Computed values

crystal & symmetry & functional & remark & result & expt. \\
\hline
orthoferrite ytterbium ferrite & - & HSE06+D3 & - & spin magnetic moment of Yb 0.99 μ_B; spin magnetic moment of Fe 3.96 μ_B & - \\
caesium chromate & Pnma & BEEF-vdW & - & V/N 23 A^3/atom & volume 20.71 Å³/atom (diffraction) \\
berndtite (tin(IV) sulfide) & P$\bar{3}$m1 & HSE06+D3 & without LO-TO splitting & ω$_{max}$(Γ) 355 cm-1 & highest zone-centre phonon 339 cm⁻¹ (single crystal, room-temperature far-infrared reflectivity) \\
Ba$_2$V$_4$Te$_3$O$_{18}$ & C2/c & r²SCANh & - & calculated energy band gap 4.0 eV & - \\
K2NiF4-type distrontium ruthenate & - & vdW-DF3-opt2 & - & orientation-averaged shear modulus G 69.8 GPa; polycrystalline Young's modulus E 180 GPa; orientation-averaged Poisson's ratio 0.291; C$_{11}$ 260 GPa; C$_{12}$ 124 GPa; C$_{13}$ 72.3 GPa & shear modulus 66.8 GPa (a Voigt average, at room temperature, from the elastic constants, on a single crystal), C11 232 GPa (single crystal, 300 K, resonant ultrasound spectroscopy), C12 128 GPa (single crystal, 4 K, pulse-echo ultrasound), C13 71 GPa (300 K, resonant ultrasound spectroscopy) \\
rock salt thorium monocarbide & Fm$\bar{3}$m & DFT-PBEsol & - & formation energy per atom -0.3 eV/atom & formation enthalpy -125.6 kJ/mol (298 K) \\
chalcopyrite silver aluminum diselenide & - & r²SCAN-L & - & calculated energy band gap 1.6 eV & band gap 2.55 eV \\
Li2ZrF6 & P-31m & DFT-r2SCAN & - & cohesive energy (E$_c$) 5.26 eV/atom & - \\
Li$_2$In$_2$GeSe$_6$ & Cc & DFT-r2SCAN & - & V/N 27 A^3/atom & volume 25.68 Å³/atom (296 K, diffraction) \\
gallium(III) nitride & - & rev-vdW-DF2 & - & C$_{33}$ 365 GPa; C$_{44}$ 89.6 GPa; C$_{66}$ 106 GPa & C33 390 GPa (wurtzite, 298 K), C44 105 GPa (wurtzite, single crystal, bulk), C66 118 GPa (wurtzite, single crystal, GaN substrate) \\
Heusler LiPd$_2$Ge & - & optB86b-vdW & - & compressional wave velocity v$_p$ 4.43 km s⁻¹; transverse sound speed c$_T$ 1.87 km s⁻¹; Debye temperature 245 K & Debye temperature 244 K (from the heat capacity's T³ term, on a polycrystal) \\
chromium tetraphosphide & C2/c & LAK & - & magnetic moment per atom 0.4 μB/atom & - \\
RuO2 & Pa-3 & DFT (LDA) & - & bulk modulus B 339 GPa & bulk modulus 399 GPa (cubic Pa-3) \\
delafossite copper gallium oxide & R$\bar{3}$m & PET-MAD, harmonic, on a structure that the potential relaxed and DFT didn't & without LO-TO splitting & ω$_{max}$(Γ) 715 cm-1 & highest zone-centre phonon 729 cm⁻¹ (rhombohedral delafossite, Raman spectroscopy) \\
trimanganese tetroxide & I4$_1$/amd & r²SCAN+U & - & calculated smallest direct gap 1.47 eV & - \\
chromium gallium carbide & P6$_3$/mmc & r²SCAN0 & - & formation energy per atom 0.0 eV/atom & - \\
cubic perovskite strontium titanium oxide & - & revTPSS & without LO-TO splitting & ω$_{max}$(Γ) 533 cm-1 & highest zone-centre phonon 546 cm⁻¹ (cubic perovskite, earlier experimental reports) \\
cubic hafnium(IV) nitride & I$\bar{4}$3d & B3LYP & - & formation energy per atom -1.6 eV/atom & - \\
willemite (zinc silicate) & - & r²SCAN+rVV10 & - & V/N 12 A^3/atom & volume 12.52 Å³/atom (diffraction) \\
siderite (ferrous carbonate) & R$\bar{3}$c & PBE0 & - & static ε$_r$ 8 & static permittivity 6.78 (siderite, natural mineral) \\
Cs2Hg3S4 & Ibam & PBE0 & - & calculated smallest direct gap 3.50 eV & band gap 2.81 eV (direct) \\
crednerite CuMnO$_2$ & - & BEEF-vdW, Reuss's bound, as under hydrostatic pressure & - & bulk modulus B 78 GPa & bulk modulus 116 GPa (monoclinic distorted delafossite, powder, synchrotron XRD in diamond anvil cell) \\
indium(III) arsenide & - & DFT-PBEsol & - & calculated energy band gap 0.0 eV & band gap 0.35 eV (bulk) \\
RuB2-type osmium diboride & - & vdW-DF2 & - & V/N 10 A^3/atom & volume 9.14 Å³/atom (diffraction) \\
B27 iron monoboride & - & PBE+D3 & - & spin magnetic moment of Fe 1.17 μ_B & ordered moment 1.1 μB (for Fe, 4 K, magnetisation) \\
tetragonal PbTiO3 & P4mm & DFT-HSE06 & - & cell length a 3.808 Å; cell parameter along the c axis 4.687 Å & a = 3.902, c = 4.143 Å (tetragonal perovskite) \\
rock-salt EuSe & Fm-3m & optB88-vdW & - & V/N 28 A^3/atom & volume 29.66 Å³/atom (diffraction) \\
Mn$_3$Al$_2$Si$_3$O$_{12}$ & Ia$\bar{3}$d & DFT-r2SCAN & - & orientation-averaged shear modulus G 93.5 GPa; polycrystalline Young's modulus E 239 GPa; orientation-averaged Poisson's ratio 0.277; C$_{11}$ 307 GPa; C$_{12}$ 114 GPa; C$_{13}$ 114 GPa & shear modulus 96.3 GPa (spessartite, garnet, single crystal, 298 K, 95 mol% spessartite), Poisson's ratio 0.274 (garnet, single crystal, 298 K, Hill average of single-crystal constants, resonance), C11 309.5 GPa (spessartite, garnet, single crystal, 298 K, 95 mol% spessartite), C12 113.5 GPa (spessartite, garnet, single crystal, 298 K, 95 mol% spessartite) \\
manganese tetraboride & P2$_1$/c & PBE+D3 & - & V/N 7 A^3/atom & MnB4 (C2/m): volume 7.33 Å³/atom (diffraction) \\
sulvanite Cu3NbSe4 & P-43m & PBE0 & - & cell length a 5.734 Å & a = 5.654 Å (powder) \\
hcp terbium metal & - & B3LYP & 4f moments left out & magnetic moment per atom 0.6 μB/atom & saturation moment per atom 9.34 μB (low-temperature saturation magnetization) \\
B1 lead(II) telluride & - & optB88-vdW & - & Γ-point TO mode frequency 31.7 cm-1 & zone-centre TO phonon 32 cm⁻¹ \\